Mg1 Mo1 Ti2 (No. 123) was studied in HISS (remark: without LO-TO splitting), where its top zone-centre optical mode equals 324 cm^-1.
Within r2SCAN+D3(BJ), Ruddlesden-Popper Ba₂ZrO₄ (No. 139) (pressurized to 12 GPa) is found to have an average volume per atom of 15 Å³ per atom. Experimentally, Ba2ZrO4 (I4/mmm) at ambient pressure has a volume of 17.16 Å³/atom (diffraction).
Within PET-OMAD-S (machine-learned potential), Au2 Nb1 (No. 191) (pressurized to 12 GPa) (remark: without LO-TO splitting) is found to have a top zone-centre optical mode of 199 cm^-1.
Within DFT-r2SCAN, Br4 K2 Pb1 (No. 12) is found to have an average volume per atom of 36 Å³ per atom.
Within DFT-r2SCAN, germylsodium (No. 11) is found to have an average distance from Na to its 9 nearest neighbors of 2.626 angstrom.
Within PET-MAD-S 1.6 (machine-learned potential), ordered YIn₀.₅Ga₀.₅N₂ (No. 38) is found to have an incompressibility of 127 GPa.
Within DFT-r2SCAN, ordered SrS₀.₅Te₀.₅ (No. 123) (lattice parameters set to Ba₂STe values) is found to have a lowest ω_opt(Γ) (< 0 if imaginary) of -57.43 cm^-1.
Within DFT-r2SCAN, Mg1 S6 Sr5 (No. 12) (lattice parameters set to Ca₅MgS₆ values) is found to have a lowest ω_opt(Γ) (< 0 if imaginary) of 114.9 cm^-1, a mean high-frequency relative permittivity of 4.769 and an orientationally averaged refractive index in the long-wavelength limit of 2.184.